Simulation summary

formula & symmetry & functional & spectral width of each of the two Ce³⁺ luminescence bands at T = 300 K [meV] \\
\hline
hexagonal YMgSi₄N₇ & P6₃ & a calculation of Ce³⁺'s light (PBEsol ΔSCF and a learned potential's force constants) & 386 \\